DFT results

Task: estimate the r2SCAN+rVV10 result for PbS [#63] (at 6 GPa).
Answer: calculated direct band gap 1.309 eV
As measured, PbS (rocksalt, Fm-3m) at ambient pressure has a smallest direct gap of 0.41 eV (300 K, direct).

Q: What does PBEsol+DMFT give for PdCoFe10 [#12] (-1% uniaxial strain along [010])?
A: The largest persistent d-electron local moment in the paramagnet is 2.338 Bohr magnetons and the largest instantaneous d-electron local moment is 2.639 Bohr magnetons.

Q: What does hybrid DFT (HSE06) give for NbLu2LiO6 [#14] (-1.6% biaxial strain in the (010) plane)?
A: The calculated direct band gap is 5.292 eV, the strain energy E_s is 3.130 meV per atom and the average in-plane stress (σ_xx + σ_yy)/2 (tensile > 0) is -2.704 GPa.

Task: estimate the r2SCAN+D4 result for HgCdMgS3 [#20] (remark: doubtful: it includes the strain energy of another functional's geometry).
Answer: heat of formation -0.92 eV/atom

Task: estimate the rVV10 result for COS [R3m].
Answer: lowest zone-center optical phonon frequency (negative if imaginary) 105.0 cm-1

Task: estimate the hybrid DFT (HSE06) result for RhRb3H6 [#225] (at 3 GPa).
Answer: calculated band gap E_g 4.85 eV

Q: What does HLE17 give for SrPb2SnTe3S [Pm] (-1% uniaxial strain along [100])?
A: The orientationally averaged effective hole mass (harmonic average) is 0.214 m₀.

Q: What does DFT (r2SCAN) give for Mn2SeTe [#8]?
A: The magnetization M is 0.00 μB per atom.

Task: estimate the hybrid DFT (HSE06) result for ScCdPS [#160].
Answer: elastic stiffness c33 99.36 GPa, elastic stiffness c44 12.22 GPa, Poisson's ratio from the Hill-averaged bulk and shear moduli 0.390, longitudinal wave velocity of the polycrystalline aggregate 4.810 km s⁻¹, speed of sound (shear waves, polycrystal) 2.042 km s⁻¹ and elastic Debye temperature θ_D 232.8 K

Q: What does DFT-PBEsol give for CsVSe2 [C2/c] (spins alternating (010) planes)?
A: The atomic volume is 31.8 Å3/atom.

Q: What does hybrid DFT (HSE06) give for CoReTi4 [#65]?
A: The DOS near E_F (about ±0.2 eV) is 0.824 states/eV per atom, the Hill shear modulus is 87.54 GPa, the modulus of elasticity (Hill average) is 225.0 GPa, the Poisson's ratio from the Hill-averaged bulk and shear moduli is 0.285, the longitudinal wave velocity of the polycrystalline aggregate is 5.984 km s⁻¹ and the speed of sound (shear waves, polycrystal) is 3.280 km s⁻¹.

Task: estimate the PET-MAD-S 1.6 (machine-learned potential) result for YAgRb2F6 [#225].
Answer: heat of formation -3.21 eV/atom

Q: What does PET-MAD-S 1.6 (machine-learned potential) give for PbRuLa [#129]?
A: The heat of formation is -0.39 eV/atom.

Task: estimate the DFT (r2SCAN) result for GaTaO2 [#166].
Answer: heat of formation -1.79 eV/atom

Task: estimate the DFT-PBEsol result for CuY3Se6 [#2].
Answer: atomic volume 24.0 Å3/atom

Task: estimate the hybrid DFT (HSE06) result for Ag5ZrLu4 [#123] (on the lattice of Sc4ZrAg5).
Answer: calculated band gap E_g 0.00 eV

Q: What does MACE-MPA-0 (machine-learned potential) give for Sr3Sc2O7 [I4/mmm] (+1.5% biaxial strain in the (001) plane, other dimensions held)?
A: The strain energy E_s is 5.264 meV per atom and the average in-plane stress (σ_xx + σ_yy)/2 (tensile > 0) is 3.648 GPa.

Q: What does DFT-PBEsol give for TiFe2In [P4/mmm] (spins parallel)?
A: The lattice constant a is 3.005 Å, the lattice parameter c is 5.991 Å, the volumetric mass density is 8.420 g cm⁻³ and the mean nearest-neighbour (NN) spacing is 2.559 Å.

Task: estimate the r2SCAN+rVV10 result for ZrW2Se4Te2 [P3m1].
Answer: heat of formation -0.58 eV/atom

Q: What does M06-2X give for cubic double perovskite NbAlSr2O6 (-1.5% biaxial strain in the (001) plane)?
A: The calculated direct band gap is 7.940 eV.

Q: What does DFT (r2SCAN) give for W3Ta2C2N3 [#156]?
A: The atomic volume is 10.6 Å3/atom.

Task: estimate the PBE0 result for YPS [#62].
Answer: atomic volume 19.3 Å3/atom

Task: estimate the vdW-DF-C09 result for BiLaH2I4 [#12].
Answer: orientationally averaged effective hole mass (harmonic average) 0.893 m₀

Task: estimate the DFT (r2SCAN) result for Co2Ni2GaSb [P-6m2] (on the lattice of Co2Au2GaSb).
Answer: DOS near E_F (about ±0.2 eV) 0.768 states/eV per atom, spin polarization near the Fermi level -56.08 % and maximum atom-resolved spin moment 1.539 Bohr magnetons

Task: estimate the PET-MAD-S 1.6 (machine-learned potential) result for Ag3RbI6 [#65].
Answer: atomic volume 38.1 Å3/atom

Task: estimate the hybrid DFT (HSE06) result for SnCr2MnO6 [#146].
Answer: calculated band gap E_g 3.21 eV

Task: estimate the ωB97X result for Ti2SiGeO8 [I-4m2] (on the lattice of Zr2SiGeO8).
Answer: calculated direct band gap 8.936 eV and median of the optical transition energies 12.52 eV

Task: estimate the EAM (force field) result for Fe2Pd3Ni3 [Pmmm] (-1% biaxial strain in the (001) plane).
Answer: strain energy E_s 1.068 meV per atom and average in-plane stress (σ_xx + σ_yy)/2 (tensile > 0) -1.401 GPa

Task: estimate the hybrid DFT (HSE06) result for U2RuGa8 [P4/mmm] (+2.4% uniaxial strain along [001]) (remark: not the ground state).
Answer: calculated band gap E_g 0.00 eV

Q: What does DFT-PBEsol give for ZnP2 [R3m]?
A: The atomic volume is 15.4 Å3/atom.
Measurements on ZnP2 (P43212) find a volume of 19.82 Å³/atom (diffraction).

Q: What does hybrid DFT (HSE06) give for Zn4FeSc2Ge2 [#139] (spins ferromagnetic)?
A: The calculated band gap E_g is 0.00 eV.

Task: estimate the WC result for Pd9Cr2Mg [#139] (remark: not the ground state).
Answer: magnetization M 0.44 μB per atom